Calculated properties

compound; space group; system; theory; remark; result; measured
Y2GaAl4Si; Amm2; -; GGA-PBEsol; -; mean density of states in a window of roughly ±0.2 eV centred on EF 0.231 states/eV per atom; -
YReNi4 intermetallic; F-43m, #216; using the YMnNi4 cell parameters; r2SCAN meta-GGA; -; "mean density of states in a window of roughly ±0.2 eV centred on EF 0.782 states/eV per atom; spin polarisation of the electronic states near the Fermi level -67.53 %; largest local spin magnetic moment μ_spin 1.975 Bohr magnetons"; -
GaIn3N2Sb2; Pm, #6; -; MVS; -; mean density of states in a window of roughly ±0.2 eV centred on EF 0.273 states/eV per atom; -
Pt2Cu2Al intermetallic; R-3m, #166; -; mBEEF; -; mean density of states in a window of roughly ±0.2 eV centred on EF 0.554 states/eV per atom; -
B2 RuGa; Pm-3m, #221; -; r2SCAN meta-GGA; -; "mean density of states in a window of roughly ±0.2 eV centred on EF 0.842 states/eV per atom; Fermi-surface average of vF 5.070 10⁵ m/s"; -
strontium tin arsenide Sr2SnAs2; Immm, #71; -; GGA-PBEsol; -; mean density of states in a window of roughly ±0.2 eV centred on EF 0.402 states/eV per atom; -
ruthenium nickel tin silicide Ru2NiSnSi2; P4/mmm, #123; using the Ru2NiGeSi2 cell parameters; r2SCAN meta-GGA; -; "mean density of states in a window of roughly ±0.2 eV centred on EF 0.341 states/eV per atom; νH 0.363; aggregate compressional wave velocity VP 6.655 km s⁻¹; vt (polycrystal) 3.090 km s⁻¹; Debye temperature ΘD from the average sound velocity 448.3 K"; -
Cu2ZnGaTe4; I-4; +1% uniaxial strain along [100]; r2SCAN meta-GGA; -; "mean density of states in a window of roughly ±0.2 eV centred on EF 0.449 states/eV per atom; strain energy per atom 0.546 meV/atom; uniaxial stress σ (positive in tension) 0.610 GPa"; -
zirconium selenide Zr3Se2; I4/mmm, #139; -; GFN1-xTB (tight binding); doubtful: it relaxed to a cell whose proportions differ from the given one's by over 8%; "mean density of states in a window of roughly ±0.2 eV centred on EF 3.442 states/eV per atom; Hill shear modulus 17.55 GPa; Young's modulus (Voigt–Reuss–Hill average) 46.24 GPa; elastic constant C11 75.32 GPa; elastic constant C12 29.39 GPa; elastic constant C13 35.75 GPa"; -
manganese gallium silicide Mn3Ga2Si; Cmmm, #65; -; GGA-PBEsol; -; "mean density of states in a window of roughly ±0.2 eV centred on EF 0.562 states/eV per atom; spin polarisation of the electronic states near the Fermi level -38.95 %; Hill shear modulus 75.51 GPa; Young's modulus (Voigt–Reuss–Hill average) 196.7 GPa; largest local spin magnetic moment μ_spin 2.180 Bohr magnetons; νH 0.302"; -
Pt4NiCd intermetallic; P4/mmm, #123; -; PBEsol+SOC; -; "mean density of states in a window of roughly ±0.2 eV centred on EF 1.007 states/eV per atom; largest local spin magnetic moment μ_spin 0.642 Bohr magnetons; magnitude of the largest atomic orbital magnetic moment 0.054 Bohr magnetons"; -
RuRhCo2Al4 intermetallic; I4/mmm, #139; -1.5% (001) biaxial strain; optB88-vdW; -; mean density of states in a window of roughly ±0.2 eV centred on EF 0.274 states/eV per atom; -
CoIrAl2; I4/mmm; on the lattice of CoNiAl2; GGA-PBEsol; -; mean density of states in a window of roughly ±0.2 eV centred on EF 0.376 states/eV per atom; -
strontium barium niobium oxide Sr2BaNbO6; C2/m, #12; using the Sr2CaNbO6 cell parameters; GGA-PBEsol; -; mean density of states in a window of roughly ±0.2 eV centred on EF 0.877 states/eV per atom; -
CoPd3; P63/mmc; -; vdW-DF2; -; "mean density of states in a window of roughly ±0.2 eV centred on EF 1.304 states/eV per atom; spin polarisation of the electronic states near the Fermi level -77.00 %; largest local spin magnetic moment μ_spin 2.116 Bohr magnetons"; CoPd3 (alloy, Fm-3m): ordered moment 2 μB (for Co, neutron diffuse scattering)
TaV2Ge2; P4/mbm; +1% uniaxial strain along [100]; LAK; -; "mean density of states in a window of roughly ±0.2 eV centred on EF 0.645 states/eV per atom; strain energy per atom -2.256 meV/atom; uniaxial stress σ (positive in tension) -1.070 GPa"; -